Simulation summary

1. WSb$_{2}$O$_{6}$ (space group Fmm2): DFT-HSE06 theoretical minimum direct band gap 3.35 eV [measured: WSb2O6 (P-1): band gap = 2.42 eV (nanostructure, UV-vis absorption edge of a suspension)]
2. Hf2N2Se (space group P63/mmc): DFT-HSE06 theoretical minimum direct band gap 2.83 eV
3. Mo$_{3}$O$_{9}$·H$_{2}$O (space group Cm): DFT-HSE06 theoretical minimum direct band gap 3.78 eV
4. Li$_{7}$Mg$_{4}$N$_{5}$ (space group R3m): DFT-HSE06 theoretical minimum direct band gap 2.08 eV
5. cubic sodium tetraselenoantimonate: DFT-HSE06 theoretical minimum direct band gap 1.99 eV
6. NaLi$_{2}$Zn$_{3}$Sb$_{3}$ (space group P3m1): DFT-HSE06 theoretical minimum direct band gap 1.16 eV
7. BaCdS2 (space group Pnma): DFT-HSE06 theoretical minimum direct band gap 2.78 eV
8. KCdI$_{3}$ (space group R3c): vdW-DF3-opt2 theoretical minimum direct band gap 1.12 eV